Crystal  Space group  Case  observed  Theory  Remark  Result
Ga6PAs5  Pmm2, No. 25  Pb_{Ga} center (site 3 of 4), substitution level 1/12  -  HSE06  -  theoretical maximum gap around the Fermi energy 0.600 eV; theoretical occupied-unoccupied gap 0.000 eV
CrRbS2O8  P-3, No. 147  Se_{S} center, substitution level 1/6  -  HSE06  -  theoretical maximum gap around the Fermi energy 4.885 eV; theoretical occupied-unoccupied gap 4.885 eV; total spin magnetic moment of the cell 9 μB; maximum site-projected spin moment 2.598 μB
Ca3ZnMnO6  R-3c  -  ordered moment 2.43 μB (for Mn, neutron powder diffraction)  HISS  not the ground state  theoretical maximum gap around the Fermi energy 4.829 eV; theoretical occupied-unoccupied gap 4.829 eV; maximum site-projected spin moment 2.783 μB
Te2O3F2  P-1  -  -  r2SCAN+D4  -  theoretical maximum gap around the Fermi energy 3.870 eV; theoretical occupied-unoccupied gap 3.870 eV
MgSr2SO6  Fm-3m, No. 225  -  -  rSCAN  -  theoretical maximum gap around the Fermi energy 2.825 eV; theoretical occupied-unoccupied gap 2.825 eV
Ag3P11  Cm, No. 8  Cd_{Ag} center (site 3 of 3), substitution level 1/6  -  HSE06  -  theoretical maximum gap around the Fermi energy 1.215 eV; theoretical occupied-unoccupied gap 0.000 eV
double perovskite NiMoBa2O6  Fm-3m, No. 225  -  ordered moment 2.04 μB (for Ni, neutron powder diffraction)  HSE06  not the ground state  theoretical maximum gap around the Fermi energy 3.303 eV; theoretical occupied-unoccupied gap 3.303 eV; maximum site-projected spin moment 1.772 μB
BiBa4I5  Immm, No. 71  V_{Ba}^{0} center (6-fold site), 30-site supercell  -  r2SCAN  -  theoretical maximum gap around the Fermi energy 1.077 eV; theoretical occupied-unoccupied gap 0.393 eV
ordered W0.25Mo0.75S0.5Te1.5  Pmm2, No. 25  S_{Te}^{0} center (site 1 of 3), 24-site supercell  -  mTASK  -  theoretical maximum gap around the Fermi energy 0.789 eV; theoretical occupied-unoccupied gap 0.789 eV
InMnAgTe3  P1, No. 1  Se_{Te} center (next to 1 Ag, 1 In and 2 Mn), substitution level 1/18  -  HSE06  -  theoretical maximum gap around the Fermi energy 1.246 eV; theoretical occupied-unoccupied gap 1.246 eV; total spin magnetic moment of the cell 0.000 μB; maximum site-projected spin moment 4.578 μB
ordered Ga0.125Al0.875P  P3m1, No. 156  -  -  HSE06  -  theoretical maximum gap around the Fermi energy 2.484 eV; theoretical occupied-unoccupied gap 2.484 eV
NaCN4H3O  Pmma, No. 51  P_{C} center, substitution level 1/4  -  HSEsol  -  theoretical maximum gap around the Fermi energy 1.915 eV; theoretical occupied-unoccupied gap 1.915 eV; total spin magnetic moment of the cell 1 μB; maximum site-projected spin moment 0.218 μB
AlAs  P42/mnm, No. 136  -  AlAs (F-43m): band gap 2.16 eV  r2SCAN+D3(BJ)  -  theoretical maximum gap around the Fermi energy 1.784 eV; theoretical occupied-unoccupied gap 1.784 eV
ordered FrCl0.25Br0.75  Pm-3m, No. 221  Te_{Br} center, substitution level 1/12  -  HSE06  -  theoretical maximum gap around the Fermi energy 2.290 eV; theoretical occupied-unoccupied gap 1.199 eV; total spin magnetic moment of the cell 1 μB
ordered In0.2Ga0.8P0.8As0.2  Imm2, No. 44  -  -  HSE06  -  theoretical maximum gap around the Fermi energy 1.889 eV; theoretical occupied-unoccupied gap 1.889 eV
ordered AlP0.25As0.375Sb0.375  Cm, No. 8  V_{Al}^{0} center (site 1 of 8), 32-site supercell  -  r2SCAN+rVV10  -  theoretical maximum gap around the Fermi energy 0.585 eV; theoretical occupied-unoccupied gap 0.000 eV
Al2CaO4  P21/m, No. 11  Ag_{Al} center (site 2 of 2), substitution level 1/8  -  DSH  doubtful  theoretical maximum gap around the Fermi energy 4.380 eV
KCrSeTe  R3m  neutral Te vacancy, 28-atom cell  -  PBEsol  -  theoretical maximum gap around the Fermi energy 0.361 eV; theoretical occupied-unoccupied gap 0.000 eV
Tl2ScRbI6  R3, No. 146  -  -  LAK  -  theoretical maximum gap around the Fermi energy 2.703 eV; theoretical occupied-unoccupied gap 2.703 eV
Al2SiSe  I-42d, No. 122  P_{Si} center, substitution level 1/8  -  HSE06  -  theoretical maximum gap around the Fermi energy 1.710 eV; theoretical occupied-unoccupied gap 0.000 eV
ZnMg2S3  Cc, No. 9  Sb_{Mg} center (site 2 of 2), substitution level 1/12  -  r2SCAN  -  theoretical maximum gap around the Fermi energy 0.819 eV; theoretical occupied-unoccupied gap 0.819 eV
3R-InAgO2  -  -  band gap 2.0 eV  HISS  -  theoretical maximum gap around the Fermi energy 2.514 eV; theoretical occupied-unoccupied gap 2.514 eV
Ga4In2Te3S3  -  I_{Te} center (next to 3 Ga) in a sheet, substitution level 1/9  -  r2SCAN+D3(BJ)  -  theoretical maximum gap around the Fermi energy 1.687 eV; theoretical occupied-unoccupied gap 0.000 eV
WO3  P4/nmm, No. 129  Bi_{W} center, 25% Bi substitution  undoped WO3 (monoclinic I (γ-WO3), P21/c): band gap 2.79 eV (powder, sheet-like crystals, mainly {002} facets)  WC  -  theoretical maximum gap around the Fermi energy 1.054 eV; theoretical occupied-unoccupied gap 0.000 eV